First-principles data

| compound | space group | case | theory | remark | result | measured |
|---|---|---|---|---|---|---|
| HfTi2N3 | I4/mmm | - | optB88-vdW | - | density of states within about 0.2 eV of the Fermi energy 0.381 states/eV per atom | - |
| Nb$_{2}$W$_{3}$ | #139 | - | DFT-PBEsol | - | K$_{0}$ 261 GPa | - |
| ordered Sc$_{0.5}$Al$_{0.5}$N | #156 | +2.4% biaxial strain parallel to (0001), zero out-of-plane strain | DFT-PBEsol | without LO-TO splitting | highest phonon wavenumber at q = 0 (without LO–TO splitting) 626 cm^-1 | - |
| Sr2ZnN2 | I4/mmm | - | GW (G0W0 from PBE) | - | computed E$_{gap}$ 1.70 eV | - |
| ordered Mg$_{0.5}$Cd$_{0.5}$Te | #115 | - | DFT-PBEsol | - | CBM effective mass 0.12 m₀ | - |
| B$_{3}$InP$_{4}$ | #121 | - | DFT (LDA) | - | second-order elastic constant C$_{13}$ 84.01 GPa; second-order elastic constant C$_{33}$ 238.7 GPa; second-order elastic constant C$_{44}$ 115.9 GPa; Poisson's ratio (Voigt–Reuss–Hill average) 0.207; Vickers hardness (empirical model) 14.88 GPa; polycrystalline P-wave velocity 8.146 km/s | - |
| ZnTe (zinc telluride) | - | 0.5 GPa | GW (G0W0 from PBE) | - | computed E$_{gap}$ 2.33 eV | ZnTe (F-43m) at ambient pressure: band gap = 2.26 eV (298 K) |
| C$_{2}$TaTi | #166 | - | DFT-PBEsol | - | bulk resistivity at room temperature 14.0 micro-ohm cm | - |
| Al$_{2}$As$_{3}$B | #119 | - | DFT-PBE | - | cell volume per atom 20.2 Å^3/atom | - |
| W (tungsten) | - | (001) plane strained biaxially by -1% | DFT-PBEsol | - | density of states within about 0.2 eV of the Fermi energy 0.454 states/eV per atom; average Fermi velocity 8.372 10⁵ m/s; orientationally averaged unscreened plasma frequency 7.932 eV; ω$_{p}$ (basal plane) 7.973 eV; ω$_{p}$ ∥ c 7.848 eV; (ρλ)_avg over directions 7.713 10⁻¹⁶ Ω m² | W (Im-3m): product of resistivity and mean free path = 10.1 10⁻¹⁶ Ω m² (film, by Fuchs' model, Fuchs-Sondheimer fit of resistivity against thickness); unstrained W (Im-3m): plasma energy = 6.2 eV (295 K, Drude fit), plasma energy = 6.41 eV (Drude fit by eye to infrared optical constants), plasma energy = 6.4 eV |
| CuAlO$_{2}$ (copper aluminum oxide) | #194 | at the lattice parameters of CuGaO$_{2}$ | DFT-PBEsol | - | average nearest-neighbor distance ⟨d$_{NN}$⟩ 1.913 Å; Al-site bond length averaged over the 6 nearest neighbours 1.968 Å | - |
| AuLi$_{2}$Sn | #216 | 4 GPa | DFT (LDA) | - | density of states within about 0.2 eV of the Fermi energy 0.231 states/eV per atom; average Fermi velocity 11.11 10⁵ m/s | - |
| Pt2Si | I4/mmm | -1.5% biaxial strain in the (001) plane | PW91 | - | computed E$_{gap}$ 0.00 eV | - |
| hcp cadmium | - | - | vdW-DF-C09 | without LO-TO splitting | highest phonon wavenumber at q = 0 (without LO–TO splitting) 129 cm^-1 | - |
| In$_{3}$La | #221 | +4.5% [110] uniaxial strain | DFT-PBEsol | - | density ρ 7.545 g/cc; average nearest-neighbor distance ⟨d$_{NN}$⟩ 3.300 Å; shortest bond length from In to its first coordination sphere 3.300 Å; longest In–neighbour distance in the first coordination sphere 3.477 Å; strain averaged over the two transverse directions -1.154 % | - |
| antifluorite Na2Se | Fm-3m | +1.5% uniaxial strain along [001] | PET-OMAD-S (machine-learned potential) | - | orientation-averaged phonon thermal conductivity at 300 K 3.233 W/mK; lattice thermal conductivity perpendicular to the c axis at 300 K 3.230 W/mK; lattice thermal conductivity κ$_{L}$ along c at 300 K 3.240 W/mK; orientation-averaged phonon thermal conductivity at 300 K for isotopically pure material 3.261 W/mK | - |
| GaP (gallium phosphide) | - | (001) plane strained biaxially by -1.5% | GFN1-xTB (tight binding) | - | cell volume per atom 22.2 Å^3/atom | unstrained GaP (F-43m): volume = 20.24 Å³/atom (diffraction) |
| NbMo2CN2 | P-6m2 | - | PET-OMat-S (machine-learned potential) | - | lowest optical phonon frequency at Γ (imaginary shown as negative) 160.9 cm^-1 | - |
| CdHgSeTe | #160 | - | DFT-PBEsol | - | shear modulus (VRH average) 14.09 GPa; E$_{Hill}$ 38.35 GPa; second-order elastic constant C$_{11}$ 70.09 GPa; second-order elastic constant C$_{12}$ 37.01 GPa; second-order elastic constant C$_{13}$ 31.80 GPa; second-order elastic constant C$_{33}$ 72.57 GPa | - |
| α-hafnium | - | 4.5 GPa | DFT-PBE | - | lowest optical phonon frequency at Γ (imaginary shown as negative) 84.34 cm^-1 | - |
| CaIrSi$_{3}$ | #107 | at the lattice parameters of LaIrSi$_{3}$ | DFT-PBEsol | - | computed E$_{gap}$ 0.00 eV | unstrained CaIrSi3 (I4mm): band gap = 0 eV (a metal, no gap) |
| AlB2-type vanadium diboride | #191 | +0.75% [11$\bar{2}$0] uniaxial strain | DFT-PBE | - | density of states within about 0.2 eV of the Fermi energy 0.394 states/eV per atom; average Fermi velocity 4.998 10⁵ m/s | - |
| GeHfRu$_{2}$ | #123 | - | DFT-PBE | doubtful | density of states within about 0.2 eV of the Fermi energy 0.305 states/eV per atom | - |
| wurtzite Si$_{0.5}$Ge$_{0.5}$ | #186 | (0001) plane strained biaxially by +3.6% | DFT-PBEsol | - | shear modulus (VRH average) 50.66 GPa; E$_{Hill}$ 119.0 GPa; second-order elastic constant C$_{11}$ 128.9 GPa; second-order elastic constant C$_{12}$ 24.10 GPa; second-order elastic constant C$_{13}$ 19.69 GPa; second-order elastic constant C$_{33}$ 166.3 GPa | - |